First-principles data

BeTaB(112) (I4_1md, no. 109)
functional: r2SCAN
γ_surf: 3.49 J/m^2

PtCs2 (P6_3/mmc, no. 194)
functional: r2SCAN+rVV10
D_calc: 7.08 g cm⁻³
atomization energy per atom: 2.65 eV atom⁻¹

AuSbTe(111) (C2/m, no. 12)
functional: r2SCAN+rVV10
vacuum work function: 4.60 eV

GaI (Fm-3m, no. 225)
functional: r2SCAN+D4
D_calc: 4.71 g cm⁻³

MoNb2Sb2AsTe4 (I-42m, no. 121)
functional: r2SCAN+rVV10
shear modulus: 75 GPa
Young modulus: 183 GPa

WSrO4 (Ia-3d, no. 230)
functional: r2SCAN+U
E_f: -2.68 eV atom⁻¹
measured: WSrO4 (I41/a): formation enthalpy -1639 kJ/mol (298 K, Barin's thermochemical tables)

RuBa3H6O (P4/mbm, no. 127)
functional: HSE06
calculated band gap: 3.42 eV

ScOF (P-6m2, no. 187)
functional: r2SCAN
mean atomic volume: 14.3 Å3/atom
measured: ScOF (P21/c): volume 11.46 Å³/atom (diffraction)

PtBe2S3 (P-4m2, no. 115)
functional: HSE06
mean atomic volume: 15.8 Å3/atom

ZrCd2 (I4/mmm)
functional: PBEsol
D_calc: 8.57 g cm⁻³
energy relative to competing phases: -6 meV/atom
DOS at the Fermi level: 0.61 per eV per atom

Lu3GeS2 (Immm)
functional: r2SCAN
E_f: -1.80 eV atom⁻¹

TaLiO2 (P6_3/mmc, no. 194)
functional: HSE06
calculated direct band gap: 2.72 eV
D_calc: 9.66 g cm⁻³
energy relative to competing phases: -30 meV/atom

GaInO3 II
functional: HSE06
calculated direct band gap: 3.51 eV
calculated fundamental gap including spin–orbit effects: 3.28 eV
measured: GaInO3 (β-Ga2O3 type, C2/m): band gap 3.3 eV (approximate)

MnLaAsO6 (P312, no. 149), temperature: 300
functional: r2SCAN
4ph scattering rate Γ_4ph normalised by the total rate for heat-carrying modes at 300 K (BTE with r2SCAN force constants): 4.6 %
phonon MFP at 50% of cumulative κ_L at 300 K from the Boltzmann transport equation with r2SCAN: 22.6 nm

BaSrB4C4 (I422)
functional: r2SCAN
mean atomic volume: 12.7 Å3/atom

Mo3W3Rb2Te3Se3 (P-6, no. 174)
functional: r2SCAN
bulk elastic modulus: 30 GPa

W3O8 (Cmmm, no. 65)
functional: r2SCAN
magnetization M: 0.00 μB per atom

Ga2AgAsS2 (P-4m2, no. 115)
functional: r2SCAN
calculated direct band gap: 0.75 eV

ZnGaAl2 (P4/mmm), (112) surface
functional: r2SCAN+rVV10
vacuum work function: 4.29 eV

NbSc2N3 (I4/mmm, no. 139)
functional: r2SCAN
E_f: -1.87 eV atom⁻¹

CaYHf2N4 (R-3m), (01-15) surface
functional: r2SCAN
vacuum work function: 2.05 eV

TaAgO3 (R-3c, no. 167)
functional: MS2
magnetization M: 0.00 μB per atom

Mg3B2O2 (R-3m), spin-orbit: if heavy
functional: isotropic Eliashberg theory in r2SCAN
superconducting critical temperature T_c from the isotropic Eliashberg equations: 10.3 K

Al5Co4Fe4Si3 (P-43m, no. 215)
functional: r2SCAN
lowest intraband plasma frequency over all polarization directions: 3.74 eV
largest plasma energy ħω_p along any direction: 3.74 eV
a-axis plasma frequency: 3.74 eV
intraband plasma frequency for b-axis polarisation: 3.74 eV
plasma frequency ω_p along c: 3.74 eV
rms electron velocity at the Fermi level: 6.74 10⁵ m/s

CrAl3O6 (R3, no. 146)
functional: r2SCAN+U
bulk elastic modulus: 250 GPa

spinel In2ZnO4 (Fd-3m, no. 227)
functional: r2SCAN
calculated band gap: 1.92 eV

Hg2SiSe4 (Pc, no. 7)
functional: r2SCAN+rVV10
calculated band gap: 1.21 eV

Na2Ca2N (P-3m1)
functional: r2SCAN+rVV10
magnetization M: 0.00 μB per atom

SrTeO3 (Pbcn)
functional: HSE06
magnetization M: 0.00 μB per atom

Dy2CdGe2 (P4/mbm)
functional: PBEsol
E_f: -0.79 eV atom⁻¹

Be2SiAs2Te (I-4m2, no. 119)
functional: HSE06
calculated band gap: 1.45 eV

La2AcPo3 (Immm)
functional: r2SCAN
second-highest principal plasma energy divided by the highest: 0.96
fraction of incident solar radiation absorbed by a flat surface: 55 %
T_vis (daylight, 10 nm thick film): 79 %
negative of the ratio of the real to the imaginary part of the permittivity at 633 nm: 0.05
spectral reflectance at 633 nm: 25 %
reflectance difference between polarizations at 633 nm: 4 points